In experiments on ZrC (Fm-3m), the C44 is 159.3 GPa (cubic, single crystal, 298 K), the Poisson's ratio is 0.196 (cubic, polycrystal, 293 K), the longitudinal speed of sound is 8.24 km/s (298 K) and the Debye temperature is 649 K (NaCl type, calorimetric). We ran DFT (PBEsol) on B1 zirconium monocarbide and found that its C44 is 152.9 GPa, its VRH Poisson's ratio is 0.212, its polycrystalline P-wave velocity is 8.282 km/s, its polycrystalline shear wave velocity is 5.007 km/s and its Θ<sub>D</sub> (elastic) is 705.5 K. When WMo<sub>2</sub>Pt intermetallic (space group P4/mmm, no. 123) is calculated with PET-OMat-S (machine-learned potential), the C44 is 157.1 GPa, the VRH Poisson's ratio is 0.336, the polycrystalline P-wave velocity is 5.038 km/s, the polycrystalline shear wave velocity is 2.504 km/s and the Θ<sub>D</sub> (elastic) is 334.3 K. As measured, K (Im-3m) has a plasma energy of 3.9 eV. As measured, K (bcc, Im-3m) has a Poisson's ratio of 0.35. When fcc potassium metal is calculated with r2SCAN meta-GGA, the C44 is 2.64 GPa, the Drude plasma energy ħω_p averaged over directions is 4.242 eV, the direction-averaged resistivity scaling figure of merit (ρ<sub>0λ</sub>) is 22.96 10⁻¹⁶ Ω m² and the VRH Poisson's ratio is 0.348. We ran PET-OMAD-S (machine-learned potential) on tantalum mononitride (TaN) (space group P6<sub>3</sub>/mmc, no. 194) and found that its C44 is 216.3 GPa, its VRH Poisson's ratio is 0.253, its polycrystalline P-wave velocity is 6.069 km/s, its polycrystalline shear wave velocity is 3.489 km/s and its Θ<sub>D</sub> (elastic) is 527.9 K. We ran MACE-MPA-0 (machine-learned potential) on Ga<sub>2</sub>AlAs<sub>2</sub>Sb (space group I-4m2, no. 119) and found that its C44 is 42.50 GPa, its VRH Poisson's ratio is 0.287, its estimated Vickers hardness (empirical correlation) is 4.397 GPa, its polycrystalline P-wave velocity is 4.523 km/s, its polycrystalline shear wave velocity is 2.472 km/s and its Θ<sub>D</sub> (elastic) is 279.1 K. Experimentally, C (P63/mmc) has a C44 of 4.5 GPa (graphite) and a Poisson's ratio of 0.31 (graphite, polycrystal, 298 K, isotropic graphite, extrapolated to zero porosity). When graphite (C) (space group P63/mmc) is calculated with rev-vdW-DF2, the C44 is 5.59 GPa and the VRH Poisson's ratio is 0.204. We ran DFT (PBEsol) on NbSiC<sub>2</sub> (space group P3m1, no. 156) and found that its C44 is 28.72 GPa, its VRH Poisson's ratio is 0.353, its polycrystalline P-wave velocity is 7.699 km/s, its polycrystalline shear wave velocity is 3.671 km/s and its Θ<sub>D</sub> (elastic) is 534.8 K. When PtIn<sub>2</sub> intermetallic (space group Fm-3m, no. 225) is calculated with DFT (PBEsol), the C44 is 32.68 GPa, the VRH Poisson's ratio is 0.370, the polycrystalline P-wave velocity is 3.703 km/s, the polycrystalline shear wave velocity is 1.681 km/s and the Θ<sub>D</sub> (elastic) is 202.8 K. Measurements on CdF2 (fluorite, Fm-3m) at ambient pressure find a C44 of 22 GPa (single crystal, 295 K), a Poisson's ratio of 0.358 (295 K, Hill average of single-crystal constants, ultrasonic pulse), a longitudinal speed of sound of 4.838 km/s (295 K, Hill average of single-crystal constants, ultrasonic pulse), a transverse speed of sound of 2.26 km/s (295 K, Hill average of single-crystal constants, ultrasonic pulse) and a Debye temperature of 322.7 K (295 K, from elastic constants, Hill average of single-crystal constants, ultrasonic pulse). We ran DFT (PBEsol) on fluorite cadmium(II) fluoride (pressure: 5 GPa) and found that its C44 is 26.08 GPa, its VRH Poisson's ratio is 0.378, its polycrystalline P-wave velocity is 5.230 km/s, its polycrystalline shear wave velocity is 2.317 km/s and its Θ<sub>D</sub> (elastic) is 334.9 K. We ran PET-OMAD-S (machine-learned potential) on MoAl5 (space group P6322) and found that its C44 is 99.51 GPa, its VRH Poisson's ratio is 0.205, its polycrystalline P-wave velocity is 7.714 km/s, its polycrystalline shear wave velocity is 4.701 km/s and its Θ<sub>D</sub> (elastic) is 625.0 K. We ran DFT (PBEsol) on LiAsH6 (space group R-3) and found that its C44 is 16.30 GPa, its VRH Poisson's ratio is 0.265, its polycrystalline P-wave velocity is 4.084 km/s, its polycrystalline shear wave velocity is 2.310 km/s and its Θ<sub>D</sub> (elastic) is 381.3 K. Measurements on Mg3Sb2 (P-3m1) at ambient pressure find a longitudinal speed of sound of 3.794 km/s (polycrystal, resonant ultrasound spectroscopy), a transverse speed of sound of 1.984 km/s (polycrystal, resonant ultrasound spectroscopy) and a Debye temperature of 241 K (single crystal, calorimetric, T^3 term of low-temperature heat capacity). When trimagnesium diantimonide (Mg<sub>3</sub>Sb<sub>2</sub>) (space group P-3m1, no. 164) (pressure: 2 GPa) is calculated with DFT (PBEsol), the C44 is 20.87 GPa, the VRH Poisson's ratio is 0.320, the polycrystalline P-wave velocity is 4.431 km/s, the polycrystalline shear wave velocity is 2.281 km/s and the Θ<sub>D</sub> (elastic) is 260.8 K.